PET-OMat-S (machine-learned potential) run on Na2Cu2MoO6 (C2, No. 5) finished: lowest ω_opt(Γ) (< 0 if imaginary) = 49.14 cm⁻¹
GGA-PBEsol run on CoNiTi2O6 (R3), +1.5% uniaxial strain along [0001], other dimensions held finished: magnetic moment = 0.50 μ_B/atom
PBE+D3(BJ) run on InTaCl8 (P2, No. 3), -0.75% biaxial strain parallel to (010) finished: atomic volume = 27.6 A^3/atom
GGA-PBE run on HfZr2Ni3 (Amm2), +2.4% uniaxial strain along [100] finished: mean density of states in a window of roughly ±0.4 eV centred on E_F = 0.798 states/eV per atom, E(ε) − E(0) = 3.233 meV per atom, uniaxial stress (+ tensile, − compressive) = 2.469 GPa
r2SCAN meta-GGA run on Mn3B2TiO8 (Pmc2_1, No. 26) finished: magnetic moment = 0.36 μ_B/atom
SevenNet-0 (machine-learned potential) run on GeSiO3 (Amm2) (remark: without LO-TO splitting) finished: highest phonon wavenumber at q = 0 (without LO–TO splitting) = 906 cm⁻¹
SevenNet-0 (machine-learned potential) run on V2GeSn (R3m, No. 160) finished: elastic tensor component C11 = 106.1 GPa, elastic tensor component C12 = 132.8 GPa, elastic tensor component C13 = 34.59 GPa, elastic tensor component C33 = 96.42 GPa, elastic tensor component C44 = 7.05 GPa
GGA-PBEsol run on NbSnSe4, sheet finished: ΔH_f = -0.49 eV atom⁻¹
GGA-PBE run on TlLuTe2 (R-3m, No. 166) finished: calculated band gap = 0.65 eV
PET-OMat-S (machine-learned potential) run on Cu2SbBi (P-6m2, No. 187) finished: incompressibility = 72 GPa
r2SCAN meta-GGA run on LaAsTe (Pnma), +2.4% biaxial strain in the (001) plane finished: E(ε) − E(0) = 12.11 meV per atom, avg. in-plane stress (+ = tension) = 2.730 GPa
vdW-DF-cx run on Heusler AuAgZn2 finished: mean density of states in a window of roughly ±0.2 eV centred on E_F = 0.237 states/eV per atom, average Fermi velocity = 14.27 10⁵ m/s, Voigt–Reuss–Hill shear modulus = 25.99 GPa, Hill-averaged Young's modulus = 72.95 GPa, elastic tensor component C11 = 133.0 GPa, elastic tensor component C12 = 121.9 GPa
PBE0 run on GaAl2BN4 (Pm, No. 6) finished: calculated band gap = 5.61 eV
GGA-PBEsol run on SrTl (Pm-3m, No. 221), +1.2% biaxial strain parallel to (001) finished: atomic volume = 33.1 A^3/atom [expt.: unstrained SrTl (Pm-3m): volume 32.58 Å³/atom (diffraction)]
SevenNet-0+D3(BJ) (machine-learned potential) run on LiAgAu2I8 (P-1, No. 2) finished: lowest ω_opt(Γ) (< 0 if imaginary) = -62.61 cm⁻¹
MS2 run on GaAlN2 (P3m1, No. 156), under uniaxial strain of +2% in the [0001] direction finished: calculated min. direct gap = 2.549 eV
r2SCAN meta-GGA run on ZrGe (Fm-3m) finished: ΔH_f = -0.85 eV atom⁻¹
MACE-MPA-0 (machine-learned potential) run on Co3Ag3Al2 (Fmmm, No. 69) finished: incompressibility = 126 GPa
DFT-LDA run on Ni8SiGe7 (Pm, No. 6), +0.8% biaxial strain parallel to (001) (remark: doubtful: the average over energy may be far from the value at the Fermi level itself, and can even change the other way) finished: mean density of states in a window of roughly ±0.4 eV centred on E_F = 0.299 states/eV per atom
SCAN run on epsilon-tricopper antimonide finished: mean density of states in a window of roughly ±0.2 eV centred on E_F = 0.254 states/eV per atom
DFT-LDA run on SnGe2Si5 (P3m1, No. 156), 2 GPa finished: mean density of states in a window of roughly ±0.2 eV centred on E_F = 0.123 states/eV per atom
GGA-PBEsol run on Y2TaNbO8 (C2, No. 5) (remark: without LO-TO splitting) finished: highest phonon wavenumber at q = 0 (without LO–TO splitting) = 802 cm⁻¹
optB88-vdW run on rock-salt HfN (Fm-3m) finished: atomic volume = 11.6 A^3/atom [expt.: volume 11.53 Å³/atom (diffraction)]
GGA-PBE run on In2GaN3 (Cm) finished: atomic volume = 14.7 A^3/atom
GGA-PBE run on MgZnTe2 (Pm, No. 6) finished: atomic volume = 31.8 A^3/atom
spline MEAM (force field) run on face-centered cubic titanium, under uniaxial strain of +1.6% in the [110] direction finished: E(ε) − E(0) = 1.421 meV per atom, uniaxial stress (+ tensile, − compressive) = 1.552 GPa
r2SCAN meta-GGA run on YBa2NbO6 (P4/mmm, No. 123) finished: ΔH_f = -3.27 eV atom⁻¹
GGA-PBE run on Sn3Si7C2 (P3m1, No. 156), 2 GPa finished: atomic volume = 21.1 A^3/atom
GGA-PBE run on HfNbSe4 (C2/m) finished: mean density of states in a window of roughly ±0.2 eV centred on E_F = 0.405 states/eV per atom
rigid-ion Morse (force field) run on SnSi2O6 (C2/c, No. 15), (100)-plane biaxial strain: +1%, cell clamped out of plane finished: E(ε) − E(0) = 2.434 meV per atom, avg. in-plane stress (+ = tension) = 3.132 GPa
r2SCAN meta-GGA run on Sn2GeSi (R3m, No. 160) finished: atomic volume = 28.1 A^3/atom
r²SCAN+rVV10 run on WMo3S7Se (P3m1, No. 156) (remark: doubtful: it includes the strain energy of another functional's geometry) finished: ΔH_f = -0.99 eV atom⁻¹